Calculated properties

With r2SCAN+rVV10, we obtain for lithium metagallate (I-42d) a cell volume per atom of 10.6 Å3/atom. When LiGaO2 (Pna21) is measured, the volume is 10.75 Å³/atom (diffraction).
Calculations on ZrSi2C3 (Imm2) with PET-OMAD-S (machine-learned potential) yield a cell volume per atom of 12.1 Å3/atom.
Calculations on Hf2N2S (Immm) (uniaxial strain ε = -1.2% along [010]) with r²SCAN yield a cell volume per atom of 16.4 Å3/atom.
With GGA-PBEsol, we obtain for ZnCd2Al3Bi3S3 (Cm) a cell volume per atom of 27.2 Å3/atom.
Calculations on Al4AsS3 (I4/mmm) (uniaxial strain ε = +1.2% along [001]) with GGA-PBEsol yield a cell volume per atom of 17.1 Å3/atom.
With GGA-PBEsol, we obtain for Nb3Ru (Fm-3m) a cell volume per atom of 16.2 Å3/atom.
Calculations on B2Al2N3As (Cmm2) with r2SCAN+D4 yield a cell volume per atom of 10.2 Å3/atom.
Calculations on IrCuAl4 (P4/mcc) with vdW-DF-cx yield a cell volume per atom of 15.7 Å3/atom.
Calculations on HgPbSe2 (P-4m2) with r²SCAN yield a cell volume per atom of 34.5 Å3/atom.
Calculations on YScInN3 (P3m1) (-0.75% isotropic strain within the (10-10) plane) with PET-MAD-S 1.6 (machine-learned potential) yield a cell volume per atom of 12.7 Å3/atom.
Calculations on Nb3Mn2Pd (P4/mmm) with optB86b-vdW yield a cell volume per atom of 15.0 Å3/atom.
With LAK, we obtain for Zr2N (P-3m1) a cell volume per atom of 17.0 Å3/atom.
Calculations on Be4IrGa (F-43m) with GGA-PBEsol yield a cell volume per atom of 9.5 Å3/atom.
Calculations on ReWSe3Te (P3m1) with r2SCAN+D3(BJ) yield a cell volume per atom of 21.3 Å3/atom.
Calculations on MgCdSi2As4 (I-4) with PET-MAD-S 1.6 (machine-learned potential) yield a cell volume per atom of 23.7 Å3/atom.
Calculations on BeCdHg3Te5 (P1) with HSE yield a cell volume per atom of 32.2 Å3/atom.
Calculations on Ba3Mg2Zn (P4/mmm) with HISS+SOC yield a cell volume per atom of 39.7 Å3/atom.
With PET-OMat-S (machine-learned potential), we obtain for defect chalcopyrite zinc aluminum telluride a cell volume per atom of 31.7 Å3/atom.
With BEEF-vdW, we obtain for Pb3MgPtTe5 (R3m) a cell volume per atom of 31.3 Å3/atom.
Calculations on Sc3AsS2 (P-3m1) with GGA-PBEsol yield a cell volume per atom of 18.0 Å3/atom.
Calculations on beta-dimagnesium silicide (+1% isotropic strain within the (001) plane) with r²SCAN yield a cell volume per atom of 21.5 Å3/atom. When unstrained Mg2Si (Fm-3m) is measured, the volume is 21.34 Å³/atom (diffraction).
With r2SCAN-L, we obtain for K2Na2SnO4 (C2/m) a cell volume per atom of 15.9 Å3/atom.
With LDA, we obtain for Sn3P4 (P-43m) a cell volume per atom of 23.6 Å3/atom.
With r2SCAN+rVV10, we obtain for tetragonal manganese mononitride (uniaxial strain ε = +1.5% along [110]) a cell volume per atom of 9.2 Å3/atom.
With LC-ωPBE, we obtain for Ga4PAs2Sb (I-4) (uniaxial strain ε = -3% along [110]) a cell volume per atom of 22.0 Å3/atom.
With r²SCAN, we obtain for ScCoH6 (R-3m) a cell volume per atom of 6.4 Å3/atom.
Calculations on Nb3TiC4 (Cmmm) with rev-vdW-DF2 yield a cell volume per atom of 10.9 Å3/atom.
Calculations on NaGdSe2 (R-3m) (-0.8% isotropic strain within the (0001) plane) with GGA-PBEsol yield a cell volume per atom of 25.2 Å3/atom.
With PET-OMat-S (machine-learned potential), we obtain for RhAl3S6 (R-3) (+1.6% uniaxial strain along [0001]) a cell volume per atom of 18.0 Å3/atom.
With r2SCAN+SOC, we obtain for hexagonal tantalum heminitride (P-31m) a cell volume per atom of 13.3 Å3/atom.
With HSE03, we obtain for Al2Ga2As3Sb (Amm2) a cell volume per atom of 24.5 Å3/atom.
Calculations on Sc4Te5Se (C2) with GGA-PBEsol yield a cell volume per atom of 28.2 Å3/atom.